Computed values

HSE06+D3 run on α-LiBO2 finished: theoretical electronic band gap = 7.72 eV [expt.: optical gap = 7.56 eV (vacuum-UV transmission cutoff)]
optB88-vdW run on demicheleite-(Br) (BiSBr) finished: theoretical electronic band gap = 1.88 eV [expt.: band gap = 1.95 eV (experimental value quoted from Springer Materials)]
DFT-PBE run on jeppeite (K2Ti6O13) (C2/m, No. 12) finished: theoretical electronic band gap = 2.83 eV [expt.: band gap = 3.5 eV (powder)]
r2SCAN+D4 run on Cs2CO3 (P2_1/c, No. 14) finished: theoretical electronic band gap = 4.05 eV
HSE06+D3 run on perovskite KZnF3 finished: theoretical electronic band gap = 6.38 eV
HSEsol run on TaCl3 (C2/m, No. 12) finished: theoretical electronic band gap = 1.28 eV
r2SCAN0 run on BaLa2In2Se7 (Pbam, No. 55) finished: theoretical electronic band gap = 2.57 eV
HISS run on bixbyite Y2O3, using the r²SCAN-relaxed structure finished: theoretical electronic band gap = 6.42 eV [expt.: band gap = 5.7 eV]
hybrid DFT (HSE06) run on 2-MnP4 (P-1), on the r2SCAN structure finished: theoretical electronic band gap = 1.54 eV [expt.: MnP4 (monoclinic 8-layer (8L), C2/c): band gap = 0.28 eV (single crystal, thermal gap, twice the resistivity activation energy, resistivity vs temperature)]
LC-ωPBE run on zinc-blende InAs (F-43m), on the r2SCAN+rVV10 structure finished: theoretical electronic band gap = 4.49 eV [expt.: band gap = 0.35 eV (zincblende, 298 K, direct)]
G0W0@r2SCAN, plus r2SCAN's shift by spin-orbit coupling run on olivine-type Mg2GeSe4, using the r²SCAN-relaxed structure finished: theoretical electronic band gap = 2.96 eV [expt.: band gap = 2.02 eV (orthorhombic, single crystal)]
r2SCANh run on Cs2Sb (Pnma, No. 62) finished: theoretical electronic band gap = 0.92 eV
vdW-DF2 run on orthorhombic BaBr2 (Pnma) finished: theoretical electronic band gap = 4.20 eV
HSE06, corrected for spin-orbit coupling run on scheelite-type EuWO4 finished: theoretical electronic band gap = 2.01 eV
LC-ωPBE run on cubic BaZrO3 (Pm-3m), on the r2SCAN structure finished: theoretical electronic band gap = 10.17 eV [expt.: band gap = 5.0 eV (perovskite, powder, optical spectroscopy)]
revPBE+D3 run on GdCd4O(BO3)3 (Cm, No. 8) finished: theoretical electronic band gap = 2.12 eV